Calculated properties

When Y2Al5BN8 (P3m1) (at 9 GPa) is calculated with PBE, the hole mass (harmonic mean over directions) is 0.834 m_e.
We ran PET-MAD-S 1.6 (machine-learned potential) on CaSi2 (I41/amd) and found that its energy relative to the R-3m structure is 11.41 meV/atom.
We ran PBE on cubic PtZrGe (F-43m) and found that its hole mass (harmonic mean over directions) is 0.373 m_e, its shear modulus (Hill average) is 61.39 GPa, its Young's modulus (Hill average) is 161.4 GPa, its elastic constant C11 is 206.8 GPa and its elastic constant C12 is 114.3 GPa.
We ran MACE-MPA-0 (machine-learned potential) on hexagonal CoFe6Mo (P-6m2) (remark: without LO-TO splitting) and found that its top optical phonon is 160 cm-1.
We ran PBE on tetragonal GeBiSbSe4 (I-4m2) and found that its lowest optical phonon at the zone centre (negative if imaginary) is -134.6 cm⁻¹.
We ran MACE-MPA-0 (machine-learned potential) on orthorhombic AlGaN2 (Pmn21) (+3% biaxial strain in the (100) plane) and found that its volume is 12 Å³/atom.
We ran PBEsol on GaInNSb (P4/mmm) and found that its energy of formation is 0.6 eV/atom.
We ran r²SCAN+rVV10 on tetragonal Mg2GeZnO4 (P4/mmm) and found that its density of states within about 0.2 eV of the Fermi level is 0.052 states/eV per atom.
When rutile stannic oxide (P42/mnm) (-2% uniaxial strain along [100]) is calculated with MACE-MPA-0 (machine-learned potential), the energy relative to the unstrained cell is 1.919 meV/atom and the uniaxial stress, positive in tension is -2.431 GPa.
We ran Tersoff (force field) on 4H-germanium (P63/mmc) (-3% biaxial strain in the (0001) plane) (remark: without LO-TO splitting) and found that its top optical phonon is 356 cm-1. Measurements on Ge (Fd-3m) find a highest zone-centre phonon of 300 cm⁻¹ (at room temperature, by Raman spectroscopy, on intrinsic Ge).
When trigonal Al2Ga3ScN6 (P3m1) (at 2 GPa) is calculated with HSE03, the computed smallest direct gap is 3.571 eV.
When Hg6S3SeTe2 (P3m1) is calculated with Stillinger-Weber (force field), the lowest optical phonon at the zone centre (negative if imaginary) is 21.28 cm⁻¹.
When hexagonal MoSeTe (P-6m2) (+1% biaxial strain in the (0001) plane) is calculated with PBE+D3(BJ), the computed band gap is 0.5 eV.
When monoclinic AlScRb6O6 (Cm) is calculated with SevenNet-l3i5 (machine-learned potential), the lowest optical phonon at the zone centre (negative if imaginary) is 32.76 cm⁻¹.
We ran PBE on Cu2ScAlO4 (P-3m1) and found that its static permittivity is 12.
When monoclinic AlGaYN3 (Cm) is calculated with PBEsol, the density is 4.953 g/cm³, the mean distance to the nearest neighbour is 1.969 Å, the lattice constant a is 5.811 Å, the lattice constant b is 10.17 Å, the lattice constant c is 10.33 Å and the β of the conventional cell is 90.00 °.
We ran PET-OMat-S (machine-learned potential) on ErZrC4 (Pmmm) (remark: without LO-TO splitting) and found that its top optical phonon is 921 cm-1.
When Co3Ni3Cd2C2 (P4mm) is calculated with PET-OMat-S (machine-learned potential), the energy of formation is 0.0 eV/atom.
When Cu2MnSnS4 (I-4) is calculated with PBE, the net moment is 0.6 μB/atom. When Cu2MnSnS4 (I-42m) is measured, the saturation moment per atom is 0.5875 μB (in a saturating field, 1.4 K, vibrating-sample magnetometry).
When alpha-tungsten(VI) oxide (P4/nmm) is calculated with PET-MAD-S 1.6 (machine-learned potential) (remark: without LO-TO splitting), the top optical phonon is 1023 cm-1.
We ran PBE on Ru3IrCo3 (P3m1) and found that its net moment is 0.6 μB/atom.
We ran r²SCAN+D3(BJ) on rhombohedral In8TeSSe6 (R3m) (-1% biaxial strain in the (0001) plane) and found that its mean electron mass is 0.13 m_e.
When hexagonal Fe5Sc (P6/mmm) is calculated with MACE-MPA-0 (machine-learned potential), the volume is 14 Å³/atom.
When orthorhombic Pb5C3 (Pmm2) is calculated with PET-MAD-S 1.6 (machine-learned potential), the volume is 23 Å³/atom.
We ran r2SCAN on monoclinic Sn2Cu3Ni3 (Pm) (+1% uniaxial strain along [100]) and found that its volume is 13 Å³/atom.
We ran LDA on tetragonal MoNi (P4/mmm) and found that its density of states within about 0.2 eV of the Fermi level is 1.016 states/eV per atom and its mean Fermi velocity is 4.188 10⁵ m/s.
When IrCo2 (C2/m) is calculated with MACE-MPA-0 (machine-learned potential), the shear modulus (Hill average) is 134.4 GPa and the Young's modulus (Hill average) is 340.8 GPa.
When LaPd2As2 (I4/mmm) (-1% biaxial strain in the (001) plane) is calculated with LDA, the lowest optical phonon at the zone centre (negative if imaginary) is 49.33 cm⁻¹.
When cubic W4ZrHf (F-43m) (+3% biaxial strain in the (001) plane) is calculated with PBE, the density is 14.56 g/cm³, the mean distance to the nearest neighbour is 2.835 Å, the shortest distance from W to its first shell of neighbours is 2.700 Å, the longest distance from W to its first shell of neighbours is 2.783 Å and the strain normal to the (001) plane is -3.015 %.
We ran PBEsol on Au2PdIn (P4/mmm) (-3% biaxial strain in the (001) plane) and found that its lattice constant a is 3.951 Å, its lattice constant c is 4.322 Å, its density is 15.14 g/cm³, its mean distance to the nearest neighbour is 2.793 Å, its shortest distance from In to its first shell of neighbours is 2.793 Å and its longest distance from In to its first shell of neighbours is 2.928 Å.
When cubic potassium trifluorozincate (+1% uniaxial strain along [001]) is calculated with PBEsol, the energy relative to the unstrained cell is 0.329 meV/atom and the uniaxial stress, positive in tension is 1.051 GPa.
We ran PBE on trigonal AlInN2 (P3m1) (at 4.5 GPa) (remark: without LO-TO splitting) and found that its top optical phonon is 719 cm-1.